Simulation summary

At the LAK level, LaPd2Zn (space group P63/mmc) shows an average DOS within approximately ±0.4 eV of the Fermi level of 0.421 states/eV per atom.

According to r2SCAN, Sc3B5N8 (space group Cm) has an enthalpy of formation of -1.2 eV/atom.

According to PBE0@PBE, trigonal Sn₂Pb₂RbCsO₇ (space group P3) has a calculated band gap E_g of 4.7 eV.

At the PBEsol level, a neutral missing H atom in tetragonal lutetium dihydride (space group I4/mmm) (-2% biaxial strain in the (001) plane, 24-atom supercell) shows an avg. 1NN radial relaxation around the defect (+ outward, − inward) of 0.001 Å and a maximum change in position of a host atom of 0.018 Å.

According to r2SCAN, rhombohedral Sn₃Si₅ (space group R3) has an enthalpy of formation of 0.3 eV/atom.

At the PET-OMat-S (machine-learned potential) level, a neutral missing Mg atom in tetragonal ScMgKN₂ (space group P-4m2) (vs. pure elements, 40 atoms/cell) shows a formation energy of 4.2 eV.

According to PBE+D3(BJ), an atomically thin sheet of trigonal SnGe₂S₃Se₃ (space group P31m) (2 monolayers) has a cleavage energy of 0.4 J m-2.

According to r2SCAN, the tetragonal Mn₂LaSi₂(101) surface (space group I4/mmm) (thickness t = 3.7 Å) (remark: doubtful: it includes the strain energy of another functional's geometry) has an E_surf of 1.6 J m-2.

At the PBEsol level, a neutral missing Si atom (site 2 of 2) in orthorhombic SnSi₃Ge₄ (space group Pmm2) (periodic cell with 32 atoms) shows a total spin magnetic moment of the cell of 0.000 Bohr magnetons and a largest local spin magnetic moment μ_spin of 0.000 Bohr magnetons.

At the PBEsol level, orthorhombic Pt₃Cs₂S₂Se₂ (space group Fmm2) shows an enthalpy of formation of -0.7 eV/atom.

According to PBEsol, the orthorhombic In₄Au(110) surface (space group Ccce) (thickness t = 8.5 Å) has a calculated band gap E_g of 0.0 eV.

According to PBE, the monoclinic CoMo₂S₄(001) surface (space group C2/m) (thickness t = 10.8 Å) has a work function Φ of 5.1 eV.

At the PBE level, the CsCl-type ruthenium monosilicide(110) surface (space group Pm-3m) (thickness t = 12.5 Å) shows an E_surf of 1.6 J m-2.

According to PBE+D3(BJ), orthorhombic mercury(II) oxide has a unit cell dimension a of 6.716 Å, a b of 5.574 Å and a unit-cell parameter c of 3.618 Å. In experiments on it, a = 6.613, b = 5.521, c = 3.522 Å (diffraction, on the paper's own axes).

At the PET-OMat-S (machine-learned potential) level, MnFe2Pt4Ni5 (space group P4mm) shows a single-crystal elastic constant C44 of 130.8 GPa and a ν_H of 0.271.

According to rSCAN, a (001) film of Sc2SnO5 (about 10 Å thick (on the ordered crystal's own axes), with Se for the outermost O) has a valence band maximum below the vacuum level of 5.7 eV.

According to r2SCAN, the trigonal SnSi₂Ge₃(11-20) surface (space group P3m1) (H-capped slab of thickness 8.2 Å) has a valence band maximum below the vacuum level of 4.7 eV.

According to r2SCAN, the (11-20) surface of Li5Al4 (space group P-3m1) (6.7 Å film) has a work function Φ of 4.1 eV.

According to PBEsol, rutile-type iridium dioxide has an average DOS within approximately ±0.4 eV of the Fermi level of 0.461 states/eV per atom.

At the rev-vdW-DF2 level, monoclinic SnPb₂GeS₄ (space group Pm) shows a V/N of 24 Å³/atom.

According to LDA, P-AlTi₃C has an average DOS within approximately ±0.4 eV of the Fermi level of 0.691 states/eV per atom.

According to PBE, N substituting for O (site 2 of 5) in GeSiO4 (space group C2) (12.5% N) has a total spin magnetic moment of the cell of 1 Bohr magnetons.

According to CHGNet 0.3.0 (machine-learned potential), monoclinic Al₃GaN₄ (space group Cm) has a V/N of 11 Å³/atom.

At the PET-OMAD-S+D3(BJ) (machine-learned potential) level, Zn substituting for Sb in BiSbSeTe2 (space group R3m) (1 in 7) shows a substitutional energy of 0.0 eV.